[r2SCAN+rVV10] Pd(IO3)2 [Pbca]: ΔEf = -0.35 eV atom⁻¹
[r²SCAN] TbNbRu2 [P4/mmm]: bulk modulus K = 168 GPa
[r2SCAN+rVV10] Bi5Cu4S10 [C2/m]: D_calc = 6.57 g/cm³, energy above the convex hull of competing phases = 6 meV atom⁻¹, cohesive energy Ec = 3.54 eV atom⁻¹, N(EF) = 0.37 per eV per atom; vs experimental value: density 6.39 g/cm³ (single crystal, X-ray density, X-ray diffraction)
[r²SCAN] Co2FeSi [Fm-3m], (110) surface: F adsorption energy (r2SCAN) = -0.717 eV
[r²SCAN] Sr2Pd12Ga7 [P-6], (11-20) surface: specific surface energy = 1.28 J m⁻²
[r²SCAN] CaSc4Rh5 [P4/mmm]: net transport spin polarization along the majority-spin direction = 0.00 %, minimum plasma energy ħω_p over all directions = 4.32 eV, maximum plasma frequency over all directions = 4.76 eV, ρλ product = 19.2 10⁻¹⁶ Ω m², ρ0λ along the optimal transport axis = 17.9 10⁻¹⁶ Ω m², worst-axis ρλ product = 19.9 10⁻¹⁶ Ω m²
[HSE] Cu2BeSnTe4 [I-4]: V/N = 27.2 A^3/atom
[r²SCAN] VCr2B4 [Immm], (001) surface plane: vacuum work function = 4.13 eV
[r2SCAN+rVV10] GePN3 [P21]: magnetic moment per atom = 0.00 μ_B/atom
[r2SCAN+rVV10] Cu8Hg4TcSi3Te8Se8 [C2]: bulk modulus K = 63 GPa
[HSE] Ag2HgSnSe2S2 [Pc]: magnetic moment per atom = 0.00 μ_B/atom
[r²SCAN] CeAuZn [Pnma]: V/N = 21.9 A^3/atom
[HSE06+D3] Pb18TiGeO22 [I4]: ΔEf = -1.21 eV atom⁻¹
[HSE] podlesnoite (BaCa2(CO3)2F2): calculated minimum direct band gap = 6.85 eV, calculated band gap with SOC = 6.78 eV
[r²SCAN] Zr2CrFe3 [Pm]: D_calc = 7.29 g/cm³
[r2SCAN+U] TaNb8Mo7O32 [Fmmm]: V/N = 11.9 A^3/atom
[r²SCAN] Ta4Nb4Mo [I4/mmm], (310) surface plane: vacuum work function = 3.79 eV
[r²SCAN] Li2Ti6O13 [C2/m]: V/N = 12.4 A^3/atom; vs experimental value: volume 12.32 Å³/atom (diffraction)
[r²SCAN] MnFe7 [I4/mmm], interstitial H: binding energy of a single interstitial H atom = 0.04 eV, relaxation volume Ω_rel of an interstitial hydrogen atom = 2.0 Å³, net spin moment change of the simulation cell after inserting one hydrogen atom = -0.30 μB, decrease in total magnetic moment on adding one H atom = 0.30 μB
[DD-RSH-CAM with spin-orbit coupling] Ag3Cu3P2S8 [P1]: calculated bandgap energy = 2.77 eV; vs experimental value: Ag1.5Cu1.5PS4 (alloy, Pmn21): band gap 2.37 eV (diffuse reflectance)
[HSE] inverse trirutile Mn2TeO6 [P42/mnm]: calculated bandgap energy = 2.37 eV
[r²SCAN] MgS [F-43m]: hole polaron level above the VBM = 0.95 eV, energy gain upon hole self-trapping = 0.22 eV
[r2SCAN+rVV10] ilmenite CdSnO3: V/N = 12.9 A^3/atom
[r2SCAN+D4] BiZr4Te3 [P-6m2], (11-20) surface plane: specific surface energy = 1.11 J m⁻²